Computed values

FePt4 in I4/m, no. 87 / r2SCAN / shear modulus: 76.2 GPa / Young's modulus: 207 GPa / Poisson ratio: 0.36 / density: 18.7 g/cm³ / hydrostatic bulk modulus: 247 GPa / universal anisotropy index: 0.50
SrRh4Si3 in P4/mmm, no. 123 / r2SCAN / shear modulus: 66.0 GPa / Young's modulus: 163 GPa / Poisson ratio: 0.24 / density: 7.29 g/cm³ / hydrostatic bulk modulus: 94.1 GPa / universal anisotropy index: 0.93
Zr6RuIn2 in P-62m, no. 189 / r2SCAN / shear modulus: 44.3 GPa / Young's modulus: 116 GPa / Poisson ratio: 0.31 / density: 7.38 g/cm³ / hydrostatic bulk modulus: 104 GPa / universal anisotropy index: 0.10
Ba4Cu3ScO9 in Pm-3n, no. 223 / r2SCAN / shear modulus: 62.9 GPa / Young's modulus: 161 GPa / Poisson ratio: 0.28 / density: 6.17 g/cm³ / hydrostatic bulk modulus: 124 GPa / universal anisotropy index: 0.02
blossite (Cu2V2O7) / r2SCAN / shear modulus: 30.3 GPa / Young's modulus: 81.0 GPa / Poisson ratio: 0.33 / density: 4.03 g/cm³ / hydrostatic bulk modulus: 67.3 GPa / universal anisotropy index: 2.8; vs experiment: density 3.969 g/cm³ (α, single crystal, measured density); Cu2V2O7 (phase not stated): bulk modulus 64 GPa
Na14Mn2O9 in P-3 / r2SCAN+U / shear modulus: 32.9 GPa / Young's modulus: 82.9 GPa / Poisson ratio: 0.26 / density: 2.71 g/cm³ / hydrostatic bulk modulus: 57.5 GPa / universal anisotropy index: 0.06
Y2Ag5Zn5 in Pmmm, no. 47 / r2SCAN / shear modulus: 38.7 GPa / Young's modulus: 102 GPa / Poisson ratio: 0.32 / density: 7.90 g/cm³ / hydrostatic bulk modulus: 94.4 GPa / universal anisotropy index: 0.15
alpha-Li2O / r2SCAN / shear modulus: 76.0 GPa / Young's modulus: 177 GPa / Poisson ratio: 0.16 / density: 2.08 g/cm³ / hydrostatic bulk modulus: 87.2 GPa / universal anisotropy index: 0.23; vs experiment: Young's modulus 140 GPa (ceramic), density 2.013 g/cm³ (298 K), bulk modulus 75 GPa (antifluorite (alpha), powder XRD under pressure)
Sc2Zn3Al in P63/mmc, no. 194 / r2SCAN / shear modulus: 64.5 GPa / Young's modulus: 157 GPa / Poisson ratio: 0.22 / density: 5.15 g/cm³ / hydrostatic bulk modulus: 92.3 GPa / universal anisotropy index: 0.01
CaMo2O(PO4)2 in Pnma, no. 62 / r2SCAN+U / shear modulus: 47.9 GPa / Young's modulus: 124 GPa / Poisson ratio: 0.29 / density: 4.05 g/cm³ / hydrostatic bulk modulus: 87.1 GPa / universal anisotropy index: 2.0
Ba2GaGe in P21/m, no. 11 / r2SCAN / shear modulus: 18.7 GPa / Young's modulus: 46.2 GPa / Poisson ratio: 0.23 / density: 5.04 g/cm³ / hydrostatic bulk modulus: 28.0 GPa / universal anisotropy index: 0.69
Y2NbCo2 in Immm / r2SCAN / shear modulus: 32.6 GPa / Young's modulus: 87.5 GPa / Poisson ratio: 0.34 / density: 6.63 g/cm³ / hydrostatic bulk modulus: 91.9 GPa / universal anisotropy index: 1.4
Sr2CrVO6 in Fm-3m, no. 225 / r2SCAN+U / shear modulus: 115 GPa / Young's modulus: 286 GPa / Poisson ratio: 0.24 / density: 5.49 g/cm³ / hydrostatic bulk modulus: 185 GPa / universal anisotropy index: 0.03
Ag3SnTe4 in I-42m, no. 121 / r2SCAN+rVV10 / shear modulus: 9.0 GPa / Young's modulus: 25.4 GPa / Poisson ratio: 0.41 / density: 6.16 g/cm³ / hydrostatic bulk modulus: 46.6 GPa / universal anisotropy index: 1.3
PbZnBP2O9 in P-1, no. 2 / r2SCAN / shear modulus: 26.9 GPa / Young's modulus: 70.0 GPa / Poisson ratio: 0.30 / density: 4.80 g/cm³ / hydrostatic bulk modulus: 49.7 GPa / universal anisotropy index: 2.7
In4Bi3 in R-3, no. 148 / r2SCAN+rVV10 / shear modulus: 8.2 GPa / Young's modulus: 23.2 GPa / Poisson ratio: 0.41 / density: 8.71 g/cm³ / hydrostatic bulk modulus: 39.9 GPa / universal anisotropy index: 1.7